DFT results

CePtGa3 (I-4m2, #119); WC; max. atomic spin moment ms 0.427 Bohr magnetons
La4NiCo2O10 (I4/mmm, #139); r2SCAN; max. atomic spin moment ms 1.420 Bohr magnetons
Gd2Fe17B3 (R-3m, #166); PBE+U; max. atomic spin moment ms 7.060 Bohr magnetons
K6V6NiO14 (R-3); r2SCAN; max. atomic spin moment ms 1.640 Bohr magnetons
tetragonal spinel ZnMn2O4; PBE (remark: not the ground state); max. atomic spin moment ms 3.827 Bohr magnetons
Co6AuGe4 (R-3m, #166); PBE; max. atomic spin moment ms 0.560 Bohr magnetons
WFeCu2Sb2 (P4mm, #99); PBEsol; max. atomic spin moment ms 1.744 Bohr magnetons
GeV2O4 (I212121, #24); r2SCAN; max. atomic spin moment ms 2.560 Bohr magnetons
TiVO4 (P-421m, #113); LDA+U; max. atomic spin moment ms 1.000 Bohr magnetons
CoF2 (P42/mnm); r2SCAN; max. atomic spin moment ms 2.742 Bohr magnetons [expt.: ordered moment = 2.57 μB (rutile, powder, for Co, neutron diffraction)]
K2Cr8O17 (C2/m, #12); r2SCAN; max. atomic spin moment ms 2.360 Bohr magnetons
melilite-type Ba2FeGe2O7; PBE+U; max. atomic spin moment ms 3.720 Bohr magnetons
Mn2BiCl (P3m1, #156), at 6 GPa; revPBE; max. atomic spin moment ms 3.625 Bohr magnetons
VHfZrNbO8 (I-4, #82), at 3 GPa; HSEsol; max. atomic spin moment ms 1.848 Bohr magnetons
Ba3CoNbO7 (Aea2, #41); r2SCAN; max. atomic spin moment ms 2.850 Bohr magnetons
VFe2BP (Cmcm); PBE; max. atomic spin moment ms 1.220 Bohr magnetons
CsAg2Fe2F7 (I4/mmm, #139); r2SCAN; max. atomic spin moment ms 3.680 Bohr magnetons
Rb2Ni6O7 (Pnnm, #58); r2SCAN; max. atomic spin moment ms 1.610 Bohr magnetons
RbFeF4 (P4/mmm, #123), +3% biaxial strain in the (001) plane, other dimensions held; PBEsol (remark: doubtful: the result may have an error that comes from the set-up or the analysis); max. atomic spin moment ms 3.743 Bohr magnetons
Ba2TiRuO6 (P4/mmm, #123), +1.5% biaxial strain in the (100) plane, other dimensions held; PBE (remark: doubtful); max. atomic spin moment ms 0.491 Bohr magnetons
MnVO4 (Pmn21, #31); PBE+U; max. atomic spin moment ms 3.166 Bohr magnetons
Mn2P2S3Se3 (Cm, #8), -1.5% biaxial strain in the (001) plane; PBE0; max. atomic spin moment ms 4.430 Bohr magnetons [expt.: unstrained MnPS1.5Se1.5 (alloy, layered rhombohedral, MnPSe3 type, R-3): ordered moment = 4.37 μB (for Mn, 15 K, neutron magnetic PDF)]
LiCu2VF7 (C2/c, #15); PBE+U; max. atomic spin moment ms 1.880 Bohr magnetons
Sr3FeN3 (P63/m, #176), on the lattice of Ba3FeN3; PBE; max. atomic spin moment ms 1.502 Bohr magnetons